First-principles data

Within HSEsol, KNaS (space group Fddd) is found to have a heat of formation of -1.1 eV atom⁻¹.

Within r²SCAN+U, Ba<sub>8</sub>Mn<sub>13</sub>Ge<sub>3</sub>O<sub>40</sub> (space group P-1) is found to have a mean atomic volume of 13 Å3/atom.

Cs2MgSiTe4 (space group I-42m) (start: r²SCAN) was studied in GW (G0W0 from r²SCAN), where its calculated band gap equals 3.0 eV.

Ba<sub>2</sub>IrZn<sub>3</sub>As<sub>4</sub> (space group C2/m) was studied in GGA-PBE, where its mean atomic volume equals 23 Å3/atom.

Within r²SCAN+U, Mn2TiIrO6 (space group R3) is found to have a heat of formation of -2.1 eV atom⁻¹.

Ru4B5P (space group P-6m2) was studied in r²SCAN, where its heat of formation equals -0.3 eV atom⁻¹.

Within r²SCAN+rVV10, Cs4CoNiP4 (space group C2/m) is found to have a calculated direct band gap of 0.64 eV.

Within GGA-PBE, Y2RhPt5 (space group P4/mmm) is found to have a mass density of 15.03 g/cm³, an energy relative to competing phases of 14 meV atom⁻¹, an E<sub>coh</sub> of 6.13 eV atom⁻¹ and a Fermi-level density of states of 0.97 per eV per atom.

LuCuTe<sub>2</sub> (space group P3m1) (compare: mixture) was studied in RPBE against the same mixture, where its RPBE energy relative to the mixture of competing phases equals 38 meV atom⁻¹.

Within r²SCAN, a (1 1 0)-oriented surface of B2 YIr is found to have a surface energy per unit area of 1.5 J m-2.

Hf<sub>4</sub>Os<sub>3</sub>Pd (space group Im-3m) was studied in GGA-PBE, where its mass density equals 16.43 g/cm³, its energy relative to competing phases equals 18 meV atom⁻¹, its E<sub>coh</sub> equals 7.46 eV atom⁻¹ and its Fermi-level density of states equals 0.39 per eV per atom.

ZnBe<sub>3</sub>ReN<sub>5</sub> (space group P2<sub>1</sub>) was studied in r²SCAN+rVV10, where its heat of formation equals -0.7 eV atom⁻¹.

Within r²SCAN, Fe<sub>2</sub>VO<sub>4</sub> (space group P2/m) is found to have a mean atomic volume of 10 Å3/atom.

Within GGA-PBE, delafossite AgFeO2 (space group R-3m) is found to have a mass density of 6.42 g/cm³, an energy relative to competing phases of 101 meV atom⁻¹ and an E<sub>coh</sub> of 4.22 eV atom⁻¹. Measurements on AgFeO2 (R-3m) find a density of 6.39 g/cm³ (delafossite, single crystal, Berman balance in toluene).

AgCaF4 (space group I4/mcm) was studied in r²SCAN, where its net spin moment equals 0.0 μ_B/atom.

Within optB86b-vdW, calcite (CaCO<sub>3</sub>) is found to have a mean atomic volume of 12 Å3/atom. As measured, CaCO3 (R-3c) has a volume of 12.27 Å³/atom (diffraction).